When RbNa5As2 [Immm, orthorhombic] is calculated with BEEF-vdW, the volume per atom is 33.1 A^3/atom.
When NiAgIr6 [P4/mmm, tetragonal] (with the lattice vectors of PtAgIr6) is calculated with HSE06, the calculated energy band gap is 0.00 eV.
We ran PET-MAD-S 1.6 (machine-learned potential) on AgSc3As2Te2 [P-4m2] and found that its E_f is -0.95 eV per atom.
When Mg2RuGa [P63/mmc] is calculated with PBEsol, the DOS within ~0.2 eV of EF is 0.512 states/eV per atom.
When FeNiAl2 [P4/mmm, tetragonal] is calculated with optB86b-vdW, the wavenumber of the lowest-lying optical phonon at the Brillouin zone centre (negative if imaginary) is 192.4 cm⁻¹.
We ran PBEsol on MgCoSn [P4/nmm, tetragonal] and found that its E_f is -0.15 eV per atom.
We ran LDA on YCd4 [Pmma, orthorhombic] and found that its calculated energy band gap is 0.00 eV.
When LuAu2 [P6/mmm] (+3.6% uniaxial strain along [0001], other dimensions held) is calculated with WC, the DOS within ~0.2 eV of EF is 0.594 states/eV per atom, the Fermi velocity averaged over the Fermi surface is 6.035 10⁵ m/s and the uniaxial stress σ (positive in tension) is 4.098 GPa.
When InSnO3 [P-31m, trigonal] is calculated with PBEsol, the wavenumber of the lowest-lying optical phonon at the Brillouin zone centre (negative if imaginary) is 96.47 cm⁻¹.
When ScPb2TaO6 [P4/mcc, tetragonal] is calculated with HSE06, the E_f is -2.42 eV per atom.
When In3Al3P2Sb3As [P1] is calculated with MACE-MPA-0 (machine-learned potential), the E_f is -0.23 eV per atom.
We ran r²SCAN on WMo3N4 [C2/m] (-1% uniaxial strain along [001]) and found that its maximum first-shell N–neighbour separation r_max is 2.209 angstrom and its mean lateral strain ε_lat is 0.240 %.
We ran r²SCAN on CaGa2Se2Te2 [Cccm] (+3.6% biaxial strain in the (001) plane, other dimensions held) and found that its directionally averaged hole effective mass (harmonic mean) is 0.593 m0, its ΔE vs. the undeformed cell is 19.46 meV/atom and its half-trace of the in-plane stress tensor (compression negative) is 2.764 GPa.
We ran GW (G0W0@HSE06) on Ta2O5 [C2/m, monoclinic] (uniaxially strained by +2.4% along [001]) and found that its calculated min. direct gap is 5.809 eV. In the lab, unstrained Ta2O5 (Amm2) shows a band gap of 4.0 eV (powder, diffuse reflectance).
We ran HISS on Nb7Ru [Im-3m, cubic] and found that its calculated energy band gap is 0.00 eV.
We ran PBEsol on In2Ga3P5 [Imm2] (+1.6% biaxial strain in the (100) plane, other dimensions held) and found that its calculated energy band gap is 0.77 eV. In experiments on Ga0.6In0.4P (alloy, F-43m), the optical gap is 1.85 eV (approximate, 3.5-4 nm film made by ion implantation on GaP(111), optical absorption).